{"formula": "LaCu2BiO2Se2", "sg": "P4mm, no. 99", "case": "biaxially strained by +1.5% in the (100) plane", "xc": "HSE06", "volume per atom [Å3/atom]": 18.1}
{"formula": "Sn3SiGe4", "sg": "Pmm2, no. 25", "case": "at a pressure of 6 GPa", "xc": "GFN1-xTB (tight binding)", "volume per atom [Å3/atom]": 25.0}
{"formula": "In2Al2N3P", "sg": "Cm, no. 8", "case": "uniaxial strain ∥ [001]: +0.5%", "xc": "r2SCAN+D3(BJ)-ATM", "volume per atom [Å3/atom]": 15.0}
{"formula": "In3AlN4", "sg": "P-43m", "xc": "r2SCAN+rVV10", "volume per atom [Å3/atom]": 14.1}
{"formula": "Au2Sb", "sg": "Fm-3m, no. 225", "xc": "PBEsol", "volume per atom [Å3/atom]": 22.4}
{"formula": "CsO3Cl", "sg": "R3m, no. 160", "lab value": "volume = 19.67 Å³/atom (298 K, diffraction)", "xc": "LDA", "volume per atom [Å3/atom]": 16.5}
{"formula": "CaNbP", "sg": "P4/nmm, no. 129", "xc": "r2SCAN", "volume per atom [Å3/atom]": 20.1}
{"formula": "TaGe", "sg": "Fm-3m, no. 225", "xc": "PBEsol", "volume per atom [Å3/atom]": 17.6}
{"formula": "anatase-type ZrO2", "sg": "I41/amd", "case": "at 4 GPa", "lab value": "ZrO2 (P21/c) at ambient pressure: volume = 11.72 Å³/atom (diffraction)", "xc": "rigid-ion Morse (force field)", "volume per atom [Å3/atom]": 14.0}
{"formula": "BaCu2O2", "sg": "I4_1/amd, no. 141", "lab value": "volume = 16.48 Å³/atom (diffraction)", "xc": "PET-OMAD-S (machine-learned potential)", "volume per atom [Å3/atom]": 16.1}
{"formula": "Ti5Mo4Al", "sg": "P4/mmm, no. 123", "xc": "PBEsol", "volume per atom [Å3/atom]": 15.5}
{"formula": "Sn6SiO8", "sg": "F-43m", "case": "at 5 GPa", "lab value": "Sn6SiO8 (P63mc) at ambient pressure: volume = 18.77 Å³/atom (diffraction)", "xc": "PBEsol", "volume per atom [Å3/atom]": 16.6}